Task: estimate the DFT-PBEsol result for cubic LiCu2Ge (Fm-3m).
Answer: a-axis lattice constant 5.806 Å
When LiCu2Ge (Fm-3m) is measured, a = 5.892 Å (diffraction).